DFT results

When Fe2CoGe (space group P4/mmm) is calculated with r²SCAN (remark: doubtful), the c44 is 89.79 GPa, the orbital magnetic moment of the most magnetic element is 0.045 Bohr magnetons and the ν_VRH is 0.293.
We ran PBEsol+DMFT on cubic VPbO3 (space group Pm-3m) and found that its calculated energy band gap is 0.00 eV.
We ran HSE06 on Fe7CaO12 (space group Im-3) (remark: not the ground state; doubtful: the run may have ended in a false, metastable or unconverged electronic or spin state) and found that its largest atomic spin magnetic moment is 2.852 Bohr magnetons.
We ran LDA on InCa2 (space group Pnma) and found that its cell volume per atom is 29.6 Å3/atom. In experiments on it, the volume is 32.53 Å³/atom (diffraction).
When InCuBe2Te4 (space group I-42m) is calculated with PBEsol (remark: without LO-TO splitting), the highest optical phonon frequency at Γ is 457 cm⁻¹.
When SnHgSe2 (space group I-42d) is calculated with PBEsol, the ΔEf is -0.13 eV atom⁻¹.
We ran MACE-MPA-0 (machine-learned potential) on Ga4B3Sb7 (space group R3) and found that its compression modulus is 63 GPa.
When GaRu3 (space group Pm-3m) is calculated with LDA, the average DOS within approximately ±0.2 eV of the Fermi level is 1.409 states/eV per atom and the mean Fermi velocity ⟨vF⟩ is 2.873 10⁵ m/s.
When Mo5W4Al (space group P4/mmm) is calculated with MS-PBEl, the cell volume per atom is 15.6 Å3/atom.
We ran r²SCAN on Sc3HfBe8 (space group Fmmm) and found that its cell volume per atom is 13.6 Å3/atom.
We ran PBEsol on VNiCo4S8 (space group R3m) ((0001)-plane biaxial strain: +1%) and found that its magnetization M is 0.06 μ_B/atom.
When Nb5TaC3S6 (space group Cm) is calculated with HSE03, the average DOS within approximately ±0.4 eV of the Fermi level is 0.239 states/eV per atom.
When SbBr3 (space group P-31m) is calculated with rVV10, the compression modulus is 14 GPa.
We ran PBEsol on WScN3 (space group R3c) (remark: doubtful) and found that its directionally averaged hole effective mass (harmonic mean) is 0.746 mₑ.
We ran PBEsol on NiSc5Mg4 (space group P4/mmm) and found that its average DOS within approximately ±0.2 eV of the Fermi level is 1.022 states/eV per atom.
When InGaMgO4 (space group R3m) is calculated with r2SCAN+D3(BJ), the ΔEf is -2.29 eV atom⁻¹.